We ran r²SCAN on CrAgAl2 (space group P4/mmm) and found that its max. atomic moment is 3.02 μB, its saturation magnetisation μ_0M_s is 0.00 T, its magnitude of the spin polarization at the Fermi level is 0.00 % and its min(E_non-FM) − EFM is -122 meV per magnetic atom.

When MnF3 (space group P2_12_12_1) is calculated with r²SCAN+U+rVV10, the ρ is 3.89 g/cc and the formation energy ΔEcp relative to the most competing phases is 75 meV atom⁻¹. Experimentally, MnF3 (triclinic, distorted rhombohedral, P-1) has a density of 3.66 g/cm³ (powder, X-ray diffraction).

When Zr3PtB3 (space group C2/m) is calculated with r²SCAN, the magnetic moment per atom is 0.00 μ_B/atom.

We ran r²SCAN+rVV10 on Pt2S5 (space group P2_1/m) (no spin) and found that its atomic volume is 20.6 Å3/atom.

When Cs3SiTe3 (space group C2/m) is calculated with HSE, the calculated band-gap energy is 2.48 eV.

We ran r²SCAN on TaCo3Ru4 (space group Im-3m) (no spin) and found that its ρ is 12.23 g/cc, its energy of cohesion is 5.58 eV atom⁻¹ and its N(EF) is 2.131 per eV per atom.

When VO(AsO4) (space group Pnma) is calculated with r²SCAN, the E_f is -1.86 eV atom⁻¹.

When In2O (space group Ibam) is calculated with r²SCAN, the magnetic moment per atom is 0.00 μ_B/atom.

We ran HSE on NiCoO2 (space group R-3m) and found that its calculated band-gap energy is 3.60 eV.

When WP (space group I4_1md) is calculated with r²SCAN, the atomic volume is 14.5 Å3/atom. Experimentally, WP (Pnma) has a volume of 14.39 Å³/atom (diffraction).

When CuAlSn2 (space group Cmce) is calculated with r²SCAN, the atomic volume is 21.0 Å3/atom.

We ran r²SCAN+U on Zn7Fe22O40 (space group Cm) and found that its stabilization energy of the lowest collinear or noncollinear state relative to the ferromagnet is 92 meV per magnetic atom.

We ran r²SCAN+U on TlWO3 (space group I4_1/a) and found that its E_f is -1.77 eV atom⁻¹.

We ran r²SCAN on La3Mn2N6 (space group I4/mmm) and found that its atomic volume is 13.7 Å3/atom.

When a (111)-oriented MnBi surface (space group P4/nmm) is calculated with r²SCAN+rVV10 (remark: perhaps lowered by a distortion), the surface energy γ is 0.27 J/m2.

We ran r²SCAN+rVV10 on Ga2TeSe2 (space group Cc) and found that its calculated Eg (direct) is 1.58 eV.

We ran HSE on MgMn2Se3 (space group P6_3/mcm) and found that its calculated Eg (direct) is 3.00 eV.

When Si2BAs (space group P-42c) is calculated with HSE06 with spin-orbit coupling, the difference between the direct and fundamental band gaps (HSE06+SOC) is 0.00 eV and the HSE06 band gap reduction due to spin-orbit coupling is 0.05 eV.

When Tm3Y13O24 (space group P1) is calculated with r²SCAN, the shear elastic modulus is 68 GPa and the Young modulus is 177 GPa.

When Y5B2 (space group Cmmm) is calculated with r²SCAN, the atomic volume is 24.6 Å3/atom.

We ran GGA-PBEsol on CoNi (space group Pnma) and found that its E_f is -0.01 eV atom⁻¹.

We ran r²SCAN on MnGeSi2N5 (space group P-1) and found that its E_f is -0.81 eV atom⁻¹.

When MnWO4(SeO3) (space group P2_1/c) is calculated with PET-OMat, harmonic, on a structure that the potential relaxed and DFT didn't, the frequency of the softest zone-centre optic mode with a machine-learning interatomic potential (negative when imaginary) is 58 cm⁻¹, the ω_max(Γ) (MLIP, no LO-TO splitting) is 900 cm⁻¹, the lowest cell-doubling zone-boundary phonon frequency (MLIP, imaginary modes shown as negative) is 39 cm⁻¹, the most negative phonon frequency (MLIP, 0 if no imaginary modes) is 0 cm⁻¹, the maximum phonon frequency (machine-learning potential) is 906 cm⁻¹ and the MLIP-predicted mean phonon wavenumber is 380 cm⁻¹.

We ran r²SCAN on Mn2NiAl3 (space group P4/mmm) and found that its max. atomic moment is 3.08 μB, its saturation magnetisation μ_0M_s is 0.00 T, its magnitude of the spin polarization at the Fermi level is 0.00 % and its min(E_non-FM) − EFM is -21.6 meV per magnetic atom.

We ran r²SCAN on NaSrNbVO6 (space group I4_122) and found that its max. atomic moment is 0.98 μB, its saturation magnetisation μ_0M_s is 0.10 T, its magnitude of the spin polarization at the Fermi level is 100 % and its min(E_non-FM) − EFM is 6 meV per magnetic atom.

We ran r²SCAN+U on SrGdMnFeO6 (space group P2_1) and found that its calculated Eg (direct) is 2.31 eV.

We ran HSE on MgZn2Se3 (space group Cmc2_1) and found that its calculated Eg (direct) is 2.88 eV.

When Ta2VN5 (space group Pnma) is calculated with r²SCAN, the E_f is -0.98 eV atom⁻¹.

We ran r²SCAN on LaAgMgSe3 (space group C2/m) and found that its ρ is 5.86 g/cc, its formation energy ΔEcp relative to the most competing phases is 24 meV atom⁻¹ and its energy of cohesion is 4.17 eV atom⁻¹.

When a (11-20)-oriented CrRu3Si2 surface (space group P-3m1) is calculated with r²SCAN, the vacuum work function is 4.69 eV.

We ran HSE on HgCdSi2P4 (space group I-4) and found that its E_f is -0.20 eV atom⁻¹.

We ran r²SCAN+U on BaYNiO4 (space group P212121) and found that its E_f is -2.59 eV atom⁻¹.